Sr2ZnSn2OS6 (P-421m): theory against experiment

Lattice constant a: calculated: optB88-vdW 9.71 Å; vdW-DF2 9.934 Å; DFT-PBE 9.779 Å; HSEsol 9.613 Å; r2SCANh 9.688 Å; DFT (LDA) 9.514 Å; r2SCAN+D3 9.644 Å; PBE0 9.712 Å; AM05 9.675 Å; BLYP 9.946 Å; r2SCAN0 9.676 Å; DFT-HSE06 9.721 Å; DFT-r2SCAN 9.703 Å; DFT-PBEsol 9.624 Å | expt.: 9.664 Å (tetragonal)
Lattice constant c: calculated: B3LYP 6.489 Å; r2SCAN+D3 6.325 Å; SCAN 6.335 Å; r2SCAN+D4 6.339 Å; vdW-DF3-opt2 6.313 Å; HSEsol 6.283 Å; MS2 6.373 Å; vdW-DF-cx 6.294 Å; PBE0 6.373 Å; DFT-PBEsol 6.274 Å; DFT (LDA) 6.183 Å; DFT-r2SCAN 6.368 Å; DFT-HSE06 6.371 Å; BLYP 6.549 Å | expt.: 6.33 Å (tetragonal)
Band gap: calculated: DFT-PBEsol 1.86 eV; DFT-HSE06 3.18 eV; r2SCAN+rVV10 2.45 eV; LAK 2.69 eV; vdW-DF-cx 1.88 eV; DFT-PBE 1.88 eV; DFT (LDA) 1.82 eV; DFT-r2SCAN 2.45 eV; HSE06, on the r2SCAN structure 3.12 eV; r2SCAN+D4 2.49 eV; vdW-DF3-opt2 1.80 eV; HLE17, on the r2SCAN structure 2.45 eV; PBE0 3.88 eV; LAK, on the r2SCAN structure 2.84 eV | expt.: 3.52 eV